formula  symmetry  system  functional  result  measured
Ho2YMn2Si3  Cmcm  -  DFT (PBE)  lattice constant a 4.138 Å; lattice constant b 10.71 Å; lattice constant c 13.75 Å  -
SnGeS4  -  sheet  DFT (PBEsol)  lattice constant a 3.517 Å; lattice constant b 6.111 Å; mean distance to the nearest neighbour 2.446 Å; height between the outermost atoms 2.902 Å  -
GaAlP2  P3m1  under uniaxial strain of -1.6% in the [0001] direction  DFT (PBE)  lattice constant a 3.895 Å; lattice constant c 6.279 Å; density 3.193 g/cm³; mean distance to the nearest neighbour 2.370 Å; shortest distance from P to its first shell of neighbours 2.369 Å; longest distance from P to its first shell of neighbours 2.381 Å  -
IrNiGe2  Pmn21  (001) in-plane biaxial strain of +3%  DFT (PBE)  lattice constant a 3.741 Å; lattice constant b 5.550 Å; lattice constant c 5.929 Å; density 10.69 g/cm³; mean distance to the nearest neighbour 2.443 Å; shortest distance from Ir to its first shell of neighbours 2.445 Å  -
Ge2As2Te5  P-3m1  (0001) in-plane biaxial strain of +1.5%  rev-vdW-DF2  lattice constant a 4.213 Å; lattice constant c 16.40 Å; density 6.147 g/cm³; mean distance to the nearest neighbour 2.934 Å; shortest distance from Te to its first shell of neighbours 2.875 Å; longest distance from Te to its first shell of neighbours 3.044 Å  unstrained Ge2As2Te5 (trigonal, P-3m1): a = 4.084, c = 17.01 Å, density = 6.3 g/cm³ (X-ray density)
A15 V3Ga  -  -  DFT (PBE)  lattice constant a 4.787 Å; density 6.739 g/cm³; mean distance to the nearest neighbour 2.464 Å; shortest distance from Ga to its first shell of neighbours 2.676 Å; longest distance from Ga to its first shell of neighbours 2.676 Å  a = 4.819 Å (A15), density = 6.64 g/cm³ (x-ray lattice parameters)
RuCo3Si4  R3  +1% uniaxial strain along [1-100]  DFT (PBEsol)  lattice constant a 6.362 Å; lattice constant c 7.774 Å; density 7.179 g/cm³; mean distance to the nearest neighbour 2.307 Å; shortest distance from Ru to its first shell of neighbours 2.361 Å; longest distance from Ru to its first shell of neighbours 2.805 Å  -
LiCu2P2  I4/mmm  under uniaxial strain of +2.4% in the [001] direction  DFT (PBE)  lattice constant a 3.863 Å; lattice constant c 9.750 Å; density 4.473 g/cm³; mean distance to the nearest neighbour 2.401 Å; shortest distance from Cu to its first shell of neighbours 2.357 Å; longest distance from Cu to its first shell of neighbours 2.357 Å  unstrained LiCu2P2 (I4/mmm): a = 3.887, c = 9.55 Å (diffraction)
NbMo3S7Se  Pm  (001) in-plane biaxial strain of -1.5%  r²SCAN+D3(BJ)  lattice constant a 5.515 Å; lattice constant b 3.183 Å; lattice constant c 12.31 Å; density 5.256 g/cm³; mean distance to the nearest neighbour 2.409 Å; shortest distance from Mo to its first shell of neighbours 2.391 Å  -
Fe3Ni  Fm-3m  P = 6 GPa  DFT (PBEsol)  lattice constant a 5.570 Å; density 8.697 g/cm³; mean distance to the nearest neighbour 2.412 Å; shortest distance from Ni to its first shell of neighbours 2.412 Å; longest distance from Ni to its first shell of neighbours 2.412 Å; change in volume -2.691 %  -
Ru3Ni  Immm  P = 1.5 GPa  DFT (PBEsol)  lattice constant a 2.746 Å; lattice constant b 4.237 Å; lattice constant c 8.767 Å; density 11.79 g/cm³; mean distance to the nearest neighbour 2.434 Å; shortest distance from Ni to its first shell of neighbours 2.404 Å  -
BaTiV2O8  I-4m2  P = 6 GPa  DFT-LDA  lattice constant a 7.078 Å; lattice constant c 5.984 Å; density 4.598 g/cm³; mean distance to the nearest neighbour 1.799 Å; shortest distance from Ti to its first shell of neighbours 2.096 Å; longest distance from Ti to its first shell of neighbours 2.148 Å  -
CoNiSi2Ge2  R-3m  -  DFT (PBEsol)  lattice constant a 3.864 Å; lattice constant c 19.10 Å; density 6.438 g/cm³; mean distance to the nearest neighbour 2.340 Å  -
Sr2TiSnO6  I4/m  -  r2SCAN meta-GGA  lattice constant a 5.608 Å; lattice constant c 8.040 Å; density 5.750 g/cm³; mean distance to the nearest neighbour 2.103 Å  -
WMoS3Te  P3m1  (0001) in-plane biaxial strain of +1.5%  PBE+D3(BJ)  lattice constant a 3.279 Å; lattice constant c 12.45 Å; density 7.212 g/cm³; mean distance to the nearest neighbour 2.471 Å; shortest distance from Mo to its first shell of neighbours 2.408 Å; longest distance from Mo to its first shell of neighbours 2.706 Å  -
Na4LiCoO4  Pmn21  -  PBE+U  lattice constant a 7.086 Å; lattice constant b 6.354 Å; lattice constant c 5.964 Å  -
Co2Ni3Si10  Immm  (001) in-plane biaxial strain of -1%  DFT (PBEsol)  lattice constant a 3.739 Å; lattice constant b 5.283 Å; lattice constant c 19.03 Å; density 5.079 g/cm³; mean distance to the nearest neighbour 2.281 Å; shortest distance from Ni to its first shell of neighbours 2.291 Å  -
HfTiSe4  Cmmm  -  r2SCAN meta-GGA  lattice constant a 8.835 Å; lattice constant b 8.921 Å; lattice constant c 3.707 Å; density 6.163 g/cm³; mean distance to the nearest neighbour 2.557 Å  -
TaWMoN3  R3  (0001) in-plane biaxial strain of -1.5%  DFT (PBE)  lattice constant a 4.954 Å; lattice constant c 8.688 Å; density 13.56 g/cm³; mean distance to the nearest neighbour 2.189 Å; shortest distance from N to its first shell of neighbours 2.186 Å; longest distance from N to its first shell of neighbours 2.203 Å  -
Cd4Hg2SeTe5  P3m1  (0001) in-plane biaxial strain of -1.2%  DFT (PBEsol)  lattice constant a 4.499 Å; lattice constant c 22.51 Å; density 6.598 g/cm³; mean distance to the nearest neighbour 2.760 Å; shortest distance from Se to its first shell of neighbours 2.662 Å; longest distance from Se to its first shell of neighbours 2.698 Å  -
Co3Pd  C2/m  -  DFT (PBEsol)  lattice constant a 8.793 Å; lattice constant b 5.101 Å; lattice constant c 4.368 Å; density 10.17 g/cm³; mean distance to the nearest neighbour 2.440 Å; β of the conventional cell 109.2 °  -
simple cubic Sb  -  -  DFT (PBEsol)  lattice constant a 3.063 Å; density 7.033 g/cm³; mean distance to the nearest neighbour 3.063 Å; shortest distance from Sb to its first shell of neighbours 3.063 Å; longest distance from Sb to its first shell of neighbours 3.063 Å  a = 3.16 Å (diffraction); Sb (R-3m): density = 6.69 g/cm³ (300 K)
MgZnSSe  P3m1  P = 3 GPa  r2SCAN meta-GGA  lattice constant a 3.939 Å; lattice constant c 12.93 Å; density 3.836 g/cm³; mean distance to the nearest neighbour 2.375 Å; shortest distance from Zn to its first shell of neighbours 2.305 Å; longest distance from Zn to its first shell of neighbours 2.422 Å  -
PtNi3Ge2Si2  Pm  -  DFT (PBEsol)  lattice constant a 5.303 Å; lattice constant b 3.472 Å; lattice constant c 5.784 Å; density 8.930 g/cm³; mean distance to the nearest neighbour 2.324 Å; β of the conventional cell 90.61 °  -